| compound | symmetry | system | experimental value | theory | remark | top zone-centre optical mode [cm⁻¹] |
|---|---|---|---|---|---|---|
| Zn₂SSe | P3m1 | +3% equibiaxial strain in (0001) | - | GGA-PBEsol | without LO-TO splitting | 322 |
| Ga₃V₃N₈ | P6̄ | - | - | PET-OMAD-S (machine-learned potential) | without LO-TO splitting | 917 |
| wurtzite lithium iodide | - | -2.25% equibiaxial strain in (0001) | LiI (Fm-3m): highest zone-centre phonon = 144 cm⁻¹ (film, far-infrared transmission) | GGA-PBEsol | without LO-TO splitting | 327 |
| Cd₃Zn₃TeS₂Se₃ | P31m | - | - | PET-OMat-S (machine-learned potential) | without LO-TO splitting | 279 |
| W₂PtNi | Pmmm | - | - | GGA-PBE | without LO-TO splitting | 213 |
| MgO | F-43m | - | MgO (rocksalt, Fm-3m): highest zone-centre phonon = 396 cm⁻¹ (single crystal, 300 K, infrared spectroscopic ellipsometry) | rigid-ion Morse (force field) | without LO-TO splitting | 476 |
| Al₃PAsSb | P3m1 | +2.25% shear, axes [0001] and [112̄0] | - | GGA-PBEsol | without LO-TO splitting | 424 |
| SrMg | Pm3̄m | - | - | r2SCAN+D4 | without LO-TO splitting | 173 |